Computed values

Compound; Symmetry; Case; Theory; Remark; Result; measured
Ti2SeS; Imm2; -0.75% biaxial strain in the (100) plane; GFN1-xTB (tight binding); -; "density of states within about 0.2 eV of the Fermi level 2.691 states/eV per atom; mean Fermi velocity 0.524 10⁵ m/s; energy relative to the unstrained cell 0.803 meV/atom; mean in-plane stress, positive in tension -1.210 GPa"; -
hexagonal CaPb2; P63/mmc; -3% isotropic strain within the (0001) plane; DFT (LDA); -; "density of states within about 0.2 eV of the Fermi level 0.502 states/eV per atom; energy relative to the unstrained cell 19.86 meV/atom; mean in-plane stress, positive in tension -2.552 GPa"; -
wurtzite MgSe; P63mc; +4.5% biaxial strain in the (11-20) plane; HSE03; -; calculated band gap 2.94 eV; unstrained MgSe (zinc blende, F-43m): band gap 4.05 eV (300 K)
WSnTe4; P3m1; -; rev-vdW-DF2; -; density of states within about 0.2 eV of the Fermi level 0.579 states/eV per atom; -
Ru4GeSi3; R3; -; DFT-PBEsol; -; calculated smallest direct gap 0.285 eV; -
Ag6PAs; P-6m2; -; PET-OMAD-S (machine-learned potential); -; "elastic constant C11 104.4 GPa; elastic constant C12 114.9 GPa; elastic constant C13 63.46 GPa; elastic constant C33 164.9 GPa; elastic constant C44 8.09 GPa"; -
monoclinic NaAg4I5; C2/m; -; DFT-PBE; -; mean distance from the I site to its 6 nearest neighbours 3.114 Å; -
monoclinic ZrCl4; P2/c; uniaxial strain ε = -3% along [010]; PBE+D3(BJ); -; "lattice constant a 6.402 Å; lattice constant b 7.185 Å; lattice constant c 6.257 Å; density 2.855 g/cm³; mean distance to the nearest neighbour 2.397 Å; shortest distance from Zr to its first shell of neighbours 2.325 Å"; "ZrCl4 (P2/c): a = 6.361, b = 7.407, c = 6.256 Å (X-ray diffraction, on the paper's own axes); unstrained ZrCl4 (monoclinic, P2/c): density 2.803 g/cm³ (288 K)"
orthorhombic Nb6SiC2N3; Amm2; [001] axis strained by +1.6%, remaining dimensions unchanged; DFT-PBE; -; "density of states within about 0.4 eV of the Fermi level 0.525 states/eV per atom; energy relative to the unstrained cell 2.752 meV/atom; uniaxial stress, positive in tension 4.532 GPa"; -
rhombohedral AgSbTeSe; R3m; -; PET-OMAD-S (machine-learned potential); -; formation energy -0.13 eV/atom; -
W3ReS8; Pmm2; -1.2% uniaxial strain along [001]; DFT (LDA); -; density of states within about 0.4 eV of the Fermi level 0.228 states/eV per atom; -
tetragonal Pb4SnSe5; I4/mmm; -; GFN1-xTB (tight binding); -; elastic constant C44 16.35 GPa; -
hexagonal ZrMo3S8; P-6m2; -; SevenNet-0 (machine-learned potential); doubtful: it includes the strain energy of another functional's geometry; formation energy -0.95 eV/atom; -
tetragonal PbTiO3; -; +1% isotropic strain within the (001) plane; revTPSS; -; hole mass (harmonic mean over directions) 0.469 m_e; -
wurtzite InSb; P63mc; -; LAK; -; formation energy -0.33 eV/atom; InSb (ZnS type, F-43m): formation enthalpy -30.7 kJ/mol, or -0.159 eV/atom (298 K)
2H-WS2; P63/mmc; -; GFN1-xTB (tight binding); doubtful: it relaxed to a cell whose proportions differ from the given one's by over 8%; "elastic constant C33 81.93 GPa; elastic constant C44 12.38 GPa; Poisson's ratio (Hill average) 0.257"; -
Nb2GeSn; P-6m2; -; PET-MAD-S 1.6 (machine-learned potential); -; volume 19.0 Å³/atom; -
hexagonal Mg2AsTe2; P63/mmc; -; DFT-PBEsol; -; volume 24.7 Å³/atom; -
vacancy-ordered double perovskite Cs2SnCl6; -; -; DFT-PBE; -; "lattice constant a 10.76 Å; density 3.184 g/cm³; mean distance to the nearest neighbour 2.775 Å; shortest distance from Cs to its first shell of neighbours 3.810 Å; longest distance from Cs to its first shell of neighbours 3.810 Å"; a = 10.392 Å (synchrotron powder X-ray diffraction)
Sb2SeTe2; -; sheet, isotropic in-plane strain of +4.8%; DFT-r2SCAN; without LO-TO splitting; highest zone-center phonon frequency 167 cm-1; -
rhombohedral LaY4P5; R-3m; -; DFT-r2SCAN; -; volume 23.9 Å³/atom; -
monoclinic WMo2; C2/m; +3.6% shear deformation between [010] and [001]; DFT-PBEsol; -; "density of states within about 0.2 eV of the Fermi level 0.552 states/eV per atom; energy relative to the unstrained cell 9.704 meV/atom; shear stress 5.421 GPa"; -
Ga3Al2N5; R3m; -0.75% biaxial strain in the (0001) plane; BLYP+D3(BJ); -; calculated band gap 2.63 eV; Al0.4Ga0.6N (alloy, wurtzite, P63mc): band gap 4.22 eV (film, 295 K, optical transmission)
tetragonal Sc2InN3; P4/mmm; [001] axis strained by +4.5%, remaining dimensions unchanged; DFT-r2SCAN; -; calculated smallest direct gap 0.789 eV; -